| Compound | Symmetry | Case | Theory | Remark | Result | experimental value |
|---|---|---|---|---|---|---|
| anatase (titanium dioxide) | - | biaxially strained by +2% in the (001) plane | PET-OMat-S (machine-learned potential) | without LO-TO splitting | highest optical phonon frequency at Γ 563 cm^-1 | unstrained TiO2 (anatase, I41/amd): highest zone-centre phonon 639 cm⁻¹ (powder, Raman) |
| alpha-GeSe | Pnma | -1.5% uniaxial strain along [001] | HSE06 hybrid DFT | - | calculated band gap 1.36 eV | unstrained GeSe (Pnma): band gap 1.2 eV (optical) |
| titanium monoselenide | Pnma | uniaxial strain ∥ [100]: +2.4%, transverse dimensions constant | SevenNet-0 (machine-learned potential) | - | elastic strain energy 4.472 meV atom⁻¹; σ (uniaxial, tension positive) 3.433 GPa | - |
| CdTe2Zn | P3m1 | - | GLLB-SC | - | calculated band gap 1.20 eV | - |
| AlGaNSb | P3m1 | - | revPBE | - | DOS within ~0.2 eV of EF 0.348 states/eV per atom | - |
| PdTe2 | Pa-3 | - | MACE-MPA-0 (machine-learned potential) | - | polycrystalline longitudinal sound velocity 3.307 km s⁻¹; vt (polycrystal) 1.685 km s⁻¹; Debye temperature from elastic wave velocities 192.1 K | PdTe2 (layered transition metal dichalcogenide, P-3m1): Debye temperature 212 K (single crystal, calorimetric, relaxation calorimetry) |
| KLiN2Sn | P-4m2 | biaxially strained by +0.5% in the (100) plane | HSE06@PBE | - | calculated min. direct gap 1.666 eV | - |
| S3SeSn4 | Imm2 | -3% strain applied along the [100] axis | HSE06@PBE | doubtful: the k-points may have missed a band edge, or a crossing of bands | calculated band gap 0.53 eV | SnS0.75Se0.25 (alloy, orthorhombic, Pnma): smallest direct gap 1.2 eV (film, UV-Vis transmission) |
| TiCoNiSi3 | R3m | +2% biaxial strain in the (0001) plane | PET-OMat-S (machine-learned potential) | - | elastic strain energy 8.147 meV atom⁻¹; mean in-plane stress (negative in compression) 4.489 GPa | - |
| AgCu5Sn2 | Pm | biaxially strained by +3% in the (100) plane | GGA-PBEsol | - | longest Sn–neighbour distance in the first coordination sphere 3.105 Å; lattice strain Δd/d0 of the (100) planes -3.413 % | - |
| SnSiSe4 | F-43m | - | revPBE | - | lowest zone-centre optic mode frequency (negative when imaginary) -74.14 cm^-1 | - |
| Al3Co14Eu2 | R-3m | - | PBE+U | - | largest local magnetic moment (spin contribution) 6.710 μB | - |
| MoSe2Te2W | - | 2D sheet | r2SCAN meta-GGA | doubtful | ionisation energy 4.83 eV | - |
| VW3 | Cmmm | - | r2SCAN meta-GGA | - | DOS within ~0.2 eV of EF 0.451 states/eV per atom | - |
| wurtzite AlP | P63mc | -3.6% biaxial strain in the (11-20) plane, other dimensions held | r2SCAN meta-GGA | - | calculated min. direct gap 2.873 eV | unstrained AlP (F-43m): smallest direct gap 3.6 eV (298 K) |
| KScTi2O6 | Amm2 | - | GGA-PBE | - | harmonic mean of the directional hole effective masses 1.729 m₀ | - |
| Ge3S5Se | - | 2D sheet, lattice fixed to that of Sn3S5Se | GGA-PBE | - | nearest-neighbor distance averaged over all atoms 2.509 Å; vertical height h between the lowest and highest atoms 2.829 Å; mean Ge-site bond distance (CN = 6) 2.537 Å | - |
| Al2LiNaO4 | Pc | - | GGA-PBE | - | minimum first-shell distance around Al 1.749 Å; longest Al–neighbour distance in the first coordination sphere 1.807 Å | - |
| molybdenum ditelluride | - | 2D sheet, +2.4% uniaxial strain along the shortest lattice vector | GGA-PBEsol | - | nearest-neighbor distance averaged over all atoms 2.695 Å; vertical height h between the lowest and highest atoms 3.580 Å; minimum first-shell distance around Mo 2.695 Å; longest Mo–neighbour distance in the first coordination sphere 2.712 Å; in-plane lateral strain -0.542 % | - |
| MnRb2Se2 | Ibam | [010], [100] shear strain component = +5.4% | GGA-PBE | - | nearest-neighbor distance averaged over all atoms 2.949 Å; minimum first-shell distance around Rb 3.485 Å; longest Rb–neighbour distance in the first coordination sphere 4.158 Å | - |
| AlCuMnSn | P4mm | - | GGA-PBE | - | DOS within ~0.4 eV of EF 0.567 states/eV per atom; largest local magnetic moment (spin contribution) 2.583 μB | - |
| C6Ta5Ti | P-3m1 | - | PET-OMAD-S (machine-learned potential) | - | C44 207.3 GPa; νH 0.269; polycrystalline longitudinal sound velocity 6.199 km s⁻¹; vt (polycrystal) 3.483 km s⁻¹; Debye temperature from elastic wave velocities 522.5 K | - |
| CaHfO6PbTi | Pm | under 6 GPa pressure | r2SCAN meta-GGA | doubtful | harmonic mean of the directional hole effective masses 0.937 m₀ | - |
| Al3As2P | Imm2 | +2% strain applied along the [010] axis | GGA-PBEsol | - | effective mass of electrons 0.32 m₀ | - |
| diplatinum silicide | I4/mmm | biaxially strained by -0.5% in the (001) plane | GGA-PBEsol | - | lowest zone-centre optic mode frequency (negative when imaginary) 134.6 cm^-1 | - |
| PtSi2Zr | Pmn21 | - | r2SCAN meta-GGA | - | DOS within ~0.2 eV of EF 0.251 states/eV per atom | - |
| 4H-zinc sulphide | - | - | GGA-PBEsol | - | volume 19.2 Å³/atom | volume 19.81 Å³/atom (4-layer polytype, diffraction) |
| GeNi4Si3 | R3 | - | RPBE | - | DOS within ~0.2 eV of EF 0.371 states/eV per atom | - |
| PbSnO3 | Amm2 | - | SevenNet-0 (machine-learned potential) | - | formation energy from the elements -1.42 eV/atom | - |
| nickel tungstate | P2/c | ferromagnetic | r2SCAN meta-GGA | - | volume 10.6 Å³/atom | NiWO4 (P2/c): volume 10.65 Å³/atom (diffraction) |
| InMg10Pb | P-62m | - | GGA-PBEsol | - | DOS within ~0.4 eV of EF 0.429 states/eV per atom | - |
| TaSi5Ge6 | Pmm2 | - | GFN1-xTB (tight binding) | - | DOS within ~0.4 eV of EF 0.604 states/eV per atom | - |